Simulation summary

compound  symmetry  system  method  remark  result  measured
cubic indium vanadate  F-43m  -  SevenNet-0 (machine-learned potential)  -  lowest zone-center optical phonon frequency (negative if imaginary) -67.57 cm^-1  -
monoclinic Zr₂SSe₂Te  Pm  [001] axis strained uniaxially by +1.6%  BEEF-vdW  -  volume per atom 28.8 Å^3/atom  -
triclinic CaMgTl₂Br₃Cl₃  P1  -  DFT-r2SCAN  doubtful  transverse sound velocity vt of the polycrystalline aggregate 1.631 km s⁻¹; Debye temperature from elastic constants 176.9 K  -
monoclinic HgIn₂TeSe₃  Cm  -  mBEEF  -  ΔEf -0.47 eV atom⁻¹  -
rhombohedral MgZn₄O₅  R-3m  -  GW (G0W0@r²SCAN)  -  computed direct band gap 3.333 eV  Zn0.8Mg0.2O (alloy, Fm-3m): smallest direct gap = 4.73 eV (film, abstract says band gap)
cubic Ni₂AuGa  Fm-3m  -  DFT (LDA)  -  volume per atom 12.6 Å^3/atom  -
RbScO2  I-42d  at 3 GPa  DFT-r2SCAN  -  H − H(P63/mmc) 101.0 meV/atom  -
monoclinic Sn₂Si₃  Cm  -  AM05  doubtful: it includes the strain energy of another functional's geometry  ΔEf 0.13 eV atom⁻¹  -
Cu2In  Cmcm  -  PBEsol+D3(BJ)  -  N(E) within ~0.2 eV of EF 0.273 states/eV per atom  -
monoclinic Cd₄MgZnSe₅Te  Cm  -  DFT-HSE06  -  computed bandgap 1.65 eV  -
trigonal Sc₂GaN₃  P-3m1  ε_biax = +1% in the (0001) plane  TASK  -  computed direct band gap 2.907 eV  -
trigonal TiCuB  P-3m1  same cell size and shape as TiAuB  DFT (LDA)  -  computed bandgap 0.00 eV  -
tetragonal BaMg₄Sn₂Si  P4/mmm  -  DFT-HSE06  -  volume per atom 26.2 Å^3/atom  -
RbCaSbCl6  P312  -  DFT-HSE06  without LO-TO splitting  highest-frequency Γ mode without LO–TO splitting 251 cm^-1  -
cubic lithium tetraselenophosphate  P-43m  -  DFT-r2SCAN  -  D_calc 2.503 g cm⁻³; mean distance to the closest neighbouring atom 2.350 Å; lattice constant a 6.248 Å; average Se-site bond length (first coordination sphere) 2.211 Å  -
trigonal HfSSe  P3m1  ε_biax = -2.4% in the (0001) plane  PET-OMat-S+D3(BJ) (machine-learned potential)  -  volume per atom 22.0 Å^3/atom  -
monoclinic Ga₃AlN₂Sb₂  Cm  -  r²SCAN+D3(BJ)+SOC  doubtful  N(E) within ~0.2 eV of EF 0.143 states/eV per atom  -
rhombohedral CsRbK₂MgAs₂  R3m  -  DFT-PBEsol  -  lowest zone-center optical phonon frequency (negative if imaginary) 30.73 cm^-1  -
chalcopyrite-type zinc silicon phosphide  -  under 10 GPa pressure  DFT-r2SCAN  -  volume change -8.433 %  -
In4GaP2Sb3  R3m  -  PET-OMat-S (machine-learned potential)  -  volume per atom 31.1 Å^3/atom  -
orthorhombic Cu₂SnS₂Se  Imm2  -  DFT-PBEsol  -  bulk modulus B0 74 GPa  -
orthorhombic IrNi  Pmmn  -  DFT-r2SCAN  -  electron-phonon coupling constant λ 0.288; electronic mean free path ℓ at 300 K 6.444 nm  -
tetragonal Ca₂SSe  P4/mmm  -  DFT-r2SCAN  -  volume per atom 24.7 Å^3/atom  -
CaMoAsO6  P312  on the lattice of BaMoAsO6  DFT-HSE06  -  lowest zone-center optical phonon frequency (negative if imaginary) -69.68 cm^-1  -